{"formula": "fluorite-type mercury difluoride", "xc": "PBEsol", "remark": "doubtful", "average linear thermal expansion coefficient at room temperature [10⁻⁶/K]": 25.83, "Grüneisen γ(300 K)": 2.924}
{"formula": "Al3InSb4", "sg": "P-43m", "xc": "HSE06", "remark": "doubtful: it includes the strain energy of another functional's geometry", "enthalpy of mixing ΔH_mix from the F4̄3m end members AlSb and InSb [meV/atom]": 6.253}
{"formula": "NiAs-type palladium monotelluride", "case": "-1.5% equibiaxial strain in (0001)", "xc": "PBEsol", "(ρλ)_ab [10⁻¹⁶ Ω m²]": 12.70, "ρ0λ along c [10⁻¹⁶ Ω m²]": 6.862, "strain energy per atom [meV/atom]": 5.407, "half-trace of the in-plane stress tensor (compression negative) [GPa]": -2.686}
{"formula": "In₃NP₂", "sg": "Imm2, #44", "xc": "PBE", "remark": "doubtful: it includes the strain energy of another functional's geometry", "E_f [eV atom⁻¹]": -0.04}
{"formula": "zincblende zinc monosulfide", "sg": "F4̄3m, #216", "xc": "MACE-MPA-0 (machine-learned potential)", "modulus of rigidity (Hill average) [GPa]": 30.99, "isotropic Young's modulus in the Voigt–Reuss–Hill (VRH) scheme [GPa]": 81.15, "elastic constant C11 [GPa]": 93.14, "elastic constant C12 [GPa]": 59.77, "elastic constant C44 [GPa]": 46.86, "VRH Poisson's ratio": 0.309, "experimental value": "shear modulus = 33 GPa (cubic, polycrystal, 293 K), Young's modulus = 75 GPa (zincblende), C11 = 107.9 GPa (cubic, single crystal, 298 K), C12 = 67 GPa (cubic), C44 = 44.6 GPa (sphalerite, single crystal, 298 K), Poisson's ratio = 0.32 (295 K, Voigt-Reuss-Hill average of measured elastic constants)"}
{"formula": "3R-silver indium oxide", "xc": "SCAN", "remark": "doubtful", "hole eff. mass (directional harmonic avg.) [m_0]": 0.893}
{"formula": "cubic Laves phase Au₂Bi", "xc": "PBEsol", "average volume per atom [A^3/atom]": 20.9, "experimental value": "volume = 20.87 Å³/atom (diffraction)"}
{"formula": "AlBN₂", "sg": "P4̄m2, #115", "xc": "TPSS", "remark": "doubtful: the cell and its end members may not have kept one structure", "enthalpy of mixing ΔH_mix from the F4̄3m end members BN and AlN [meV/atom]": 334.8}
{"formula": "Cu3Au-type HfIr₃", "xc": "LDA", "remark": "without LO-TO splitting", "highest Γ-point phonon frequency [cm-1]": 182}
{"formula": "zinc monoselenide", "case": "+0.75% equibiaxial strain in (001)", "xc": "PBEsol", "average volume per atom [A^3/atom]": 22.5, "experimental value": "unstrained ZnSe (F-43m): volume = 22.55 Å³/atom (diffraction)"}
{"formula": "Li₂CaPbO₄", "sg": "I4̄2m, #121", "xc": "LDA", "hole eff. mass (directional harmonic avg.) [m_0]": 3.211}
{"formula": "rock-salt NaBr", "sg": "Fm-3m", "xc": "GW (G₀W₀@LDA)", "calculated smallest direct gap [eV]": 6.545, "experimental value": "band gap = 7.7 eV (single crystal)"}
{"formula": "β1-Cu₃Al", "sg": "Fm3̄m, #225", "case": "+2.4% equibiaxial strain in (001)", "xc": "PET-OMat-S (machine-learned potential)", "remark": "without LO-TO splitting", "highest Γ-point phonon frequency [cm-1]": 281}
{"formula": "cubic Laves phase LaNi₂", "xc": "PBEsol", "B0 [GPa]": 117}
{"formula": "wurtzite AlN", "sg": "P63mc", "xc": "r2SCAN+D4", "calculated bandgap energy [eV]": 5.01, "experimental value": "band gap = 6.2 eV (adamantine, 300 K)"}
{"formula": "antifluorite sodium monoxide", "xc": "PET-OMAD-S (machine-learned potential)", "mean κ_lat (T = 300 K) [W/mK]": 6.631, "isotopically pure lattice thermal conductivity κ_pure at room temperature, averaged over x, y and z [W/mK]": 6.632}
{"formula": "B2 MgAg", "sg": "Pm-3m", "xc": "r2SCAN", "density of states N(E) averaged over approximately EF ± 0.2 eV [states/eV per atom]": 0.276, "Fermi velocity averaged over the Fermi surface [10⁵ m/s]": 13.37, "modulus of rigidity (Hill average) [GPa]": 31.12, "isotropic Young's modulus in the Voigt–Reuss–Hill (VRH) scheme [GPa]": 81.35, "elastic constant C11 [GPa]": 87.95, "elastic constant C12 [GPa]": 61.43, "experimental value": "C11 = 85.35 GPa (beta', single crystal, 200 K), C12 = 56.4 GPa (at 300 K, by ultrasonic pulse-echo, on a single crystal)"}
{"formula": "L12 Ag₃Mg", "sg": "Pm3̄m, #221", "xc": "LDA", "average volume per atom [A^3/atom]": 16.3, "experimental value": "volume = 17.34 Å³/atom (diffraction)"}
{"formula": "rutile zinc(II) fluoride", "sg": "P4₂/mnm, #136", "case": "under 9 GPa", "xc": "MS2", "average volume per atom [A^3/atom]": 10.9, "experimental value": "ZnF2 (P42/mnm) at ambient pressure: volume = 11.56 Å³/atom (293 K, diffraction)"}
{"formula": "4H-metallic silver", "case": "-1.5% equibiaxial strain in (0001)", "xc": "r2SCAN", "density of states N(E) averaged over approximately EF ± 0.2 eV [states/eV per atom]": 0.258, "Fermi velocity averaged over the Fermi surface [10⁵ m/s]": 14.56, "Drude ħω_p (rms average over x, y and z) [eV]": 9.302, "ωp (basal plane) [eV]": 9.359, "ωp ∥ c [eV]": 9.187, "mean ρ0 × λ over crystal directions [10⁻¹⁶ Ω m²]": 8.397, "experimental value": "unstrained Ag (Fm-3m): plasma energy = 9.01 eV (from infrared optical properties), plasma energy = 9.17 eV (Drude fit to measured dielectric function)"}
{"formula": "AlB2-type magnesium diboride", "sg": "P6/mmm, #191", "xc": "PBE", "(ρλ)_ab [10⁻¹⁶ Ω m²]": 8.518, "ρ0λ along c [10⁻¹⁶ Ω m²]": 10.61}
{"formula": "LiF", "sg": "Fm-3m", "case": "-2% biaxial strain in the (111) plane", "xc": "PBEsol", "remark": "doubtful", "mean κ_lat (T = 300 K) [W/mK]": 18.32, "lattice thermal conductivity κ⊥ (normal to c) at room temperature [W/mK]": 18.38, "c-axis lattice thermal conductivity at room temperature [W/mK]": 18.20, "isotopically pure lattice thermal conductivity κ_pure at room temperature, averaged over x, y and z [W/mK]": 18.48, "experimental value": "unstrained LiF (Fm-3m): thermal conductivity = 11 W/(m K), thermal conductivity = 14.2 W/(m K) (295 K, experimental value quoted from Sirdeshmukh's Alkali Halides handbook); unstrained LiF (cubic, Fm-3m): thermal conductivity = 11.3 W/(m K)"}
{"formula": "alpha-Ta2C", "sg": "P-3m1", "case": "+2% uniaxial strain along [0001]", "xc": "r2SCAN", "phonon-limited basal-plane resistivity at room temperature [μΩ-cm]": 16.89, "300 K lattice-scattering resistivity along c [μΩ-cm]": 14.01, "λe-ph": 0.210, "conduction-electron mean free path at room temperature [nm]": 16.32, "experimental value": "unstrained Ta2C (P-3m1): resistivity = 49 μΩ cm (293 K)"}
{"formula": "alpha-quartz silicon(IV) oxide", "sg": "P3₁21, #152", "case": "under 2 GPa", "xc": "PBEsol", "lowest optical phonon frequency at Γ (imaginary shown as negative) [cm-1]": 130.4, "mean κ_lat (T = 300 K) [W/mK]": 7.847, "lattice thermal conductivity κ⊥ (normal to c) at room temperature [W/mK]": 5.635, "c-axis lattice thermal conductivity at room temperature [W/mK]": 12.27, "isotopically pure lattice thermal conductivity κ_pure at room temperature, averaged over x, y and z [W/mK]": 7.865, "experimental value": "SiO2 (P3221) at ambient pressure: thermal conductivity = 6.21 W/(m K) (in the basal plane, 300 K, TPRC recommended value from measurements); SiO2 (quartz, P3121) at ambient pressure: thermal conductivity = 7.7 W/(m K), thermal conductivity = 11.6 W/(m K) (single crystal, along c, 273 K)"}